DFT results

| Crystal | Space group | System | Functional | Result | expt. |
|---|---|---|---|---|---|
| V3N | P6322 | - | GGA-PBEsol | formation energy -0.79 eV/atom | - |
| B1 strontium monotelluride | - | - | PBE+D3(BJ) | volume 36.1 Å³/atom | - |
| ordered Ga0.5Al0.5N | R3m | - | r2SCAN+D4 | hole mass (harmonic mean over directions) 0.526 m_e | - |
| NiAs-type scandium monotelluride | - | - | r²SCAN | elastic Debye temperature 285.8 K | - |
| cubic boron nitride | - | -1% biaxial strain in the (001) plane | SevenNet-l3i5 (machine-learned potential) | volume 5.8 Å³/atom | unstrained BN (F-43m): volume = 5.91 Å³/atom (diffraction) |
| Zr2Ag | I4/mmm | -0.75% biaxial strain in the (001) plane | GGA-PBEsol | volume 20.5 Å³/atom | unstrained Zr2Ag (I4/mmm): volume = 21.08 Å³/atom (diffraction) |
| half-Heusler TiNiGe | F-43m | - | GGA-PBE | Poisson's ratio (Hill average) 0.260; longitudinal speed of sound in a polycrystal 6.258 km/s; transverse speed of sound in a polycrystal 3.565 km/s; elastic Debye temperature 476.6 K; hole mass (harmonic mean over directions) 0.876 m_e | - |
| zinc-blende GaP | F-43m | - | GGA-PBEsol | lattice constant a 5.436 Å; density 4.164 g/cm³; mean distance to the nearest neighbour 2.354 Å; mean distance from P to its 4 nearest neighbours 2.354 Å | a = 5.451 Å (zincblende, 300 K), density = 4.13 g/cm³ (zincblende, 300 K) |